First-principles data

Formula & Symmetry & Case & Functional & Remark & Result & measured \\
\hline
WIr & P4/mmm & - & DFT (r2SCAN) & without LO-TO splitting & top optical phonon 156 cm-1 & - \\
LuScB$_2$O$_6$ & R-3 & - & PET-OMAD-S (machine-learned potential) & - & bulk modulus 132 GPa & - \\
Hf-Ta-Rh compound Hf$_3$TaRh$_2$ & P4/mmm & - & DFT (LDA) & doubtful: it includes the strain energy of another functional's geometry & energy of formation -0.6 eV/atom & - \\
ilmenite-type zinc tin trioxide & - & - & DFT (LDA) & - & volume 11 Å³/atom & - \\
ScNbO4 & Cmc21 & +0.8% biaxial strain in the (001) plane & WC & - & computed smallest direct gap 2.992 eV & ScNbO4 (P2/c): optical gap = 4.8 eV (from a fit with excitons, not a Tauc plot, at room temperature, by diffuse reflectance, on a powder) \\
TiV2Ru & F-43m & at 6 GPa & PET-MAD-S 1.6 (machine-learned potential) & without LO-TO splitting & top optical phonon 287 cm-1 & - \\
caesium hexachloroniobate(V) (CsNbCl$_6$) & R-3 & - & hybrid DFT (HSE06) & - & computed band gap 3.5 eV & - \\
2H-germanium carbide & - & - & DFT (r2SCAN) & - & volume 12 Å³/atom & - \\
MgCd$_3$S$_2$Se$_2$ & R3m & - & r2SCAN+SOC & - & mean electron mass 0.23 m_e & - \\
Ga2AlN2As & P3m1 & on the lattice of Ga2AlN2P & DFT (r2SCAN) & - & density of states within about 0.2 eV of the Fermi level 0.126 states/eV per atom & - \\
Ca-Ag compound CaAg$_5$ & F-43m & - & hybrid DFT (HSE06) & doubtful: it includes the strain energy of another functional's geometry & energy of formation -0.1 eV/atom & - \\
Sn2SSeTe2 & P3m1 & - & r2SCAN+rVV10 & - & lowest optical phonon at the zone centre (negative if imaginary) 22.18 cm⁻¹ & - \\
copper tin gallium oxide CuSn$_2$GaO$_4$ & C2/m & ε_[001] = +2%, uniaxial & optB88-vdW & - & computed band gap 1.3 eV & - \\
Mg-In compound MgIn & P4/mmm & - & DFT (LDA) & - & volume 22 Å³/atom & volume = 23.03 Å³/atom (diffraction) \\
H-phase Ti$_2$AlN & - & - & hybrid DFT (HSE06) & doubtful: it includes the strain energy of another functional's geometry & energy of formation -1.3 eV/atom & - \\
LuScIn & P4/nmm & - & DFT-PBEsol & - & density of states within about 0.2 eV of the Fermi level 1.224 states/eV per atom; shear modulus (Hill average) 21.17 GPa; Young's modulus (Hill average) 57.19 GPa; elastic constant C11 73.16 GPa; elastic constant C12 67.87 GPa; elastic constant C13 38.66 GPa & - \\